First-principles data

We ran r2SCAN+rVV10 on CaGa2Bi2 (R-3m) and found that its average volume per atom is 29.5 Å³/atom.
We ran r²SCAN on orthorhombic Lu2Ni3Si5 (Ibam, No. 72) and found that its average volume per atom is 14.3 Å³/atom.
When monoclinic Sr2Ir3Zn2 (C2/m, No. 12) is calculated with r²SCAN, the average volume per atom is 20.2 Å³/atom.
We ran r²SCAN on Sr8Mg2Au (C2/m) and found that its average volume per atom is 42.9 Å³/atom.
When triclinic Cs2Cu3NiF10 (P-1, No. 2) is calculated with r2SCAN+U, the average volume per atom is 15.4 Å³/atom.
When rhombohedral YCoNi2 (R-3m, No. 166) is calculated with r²SCAN, the average volume per atom is 14.3 Å³/atom.
We ran r2SCAN+rVV10 on orthorhombic Ba3Ge2Bi2 (Immm, No. 71) and found that its average volume per atom is 36.6 Å³/atom.
When rhombohedral Sc4PtAgAu2 (R-3m, No. 166) is calculated with r²SCAN, the average volume per atom is 19.1 Å³/atom.
We ran r2SCAN+rVV10 on rhombohedral (O2)PtF6 (R-3, No. 148) and found that its average volume per atom is 13.4 Å³/atom. In experiments on (O2)PtF6 (Ia-3), the volume is 14.02 Å³/atom (diffraction).
We ran r²SCAN on orthorhombic SrCuCrSe3 (Cmcm, No. 63) and found that its average volume per atom is 21.3 Å³/atom.
We ran r²SCAN on tetragonal Ti2RuPt (P4/mmm, No. 123) and found that its average volume per atom is 15.0 Å³/atom.
When monoclinic CaPd3As2 (C2/m, No. 12) is calculated with r²SCAN, the average volume per atom is 18.0 Å³/atom.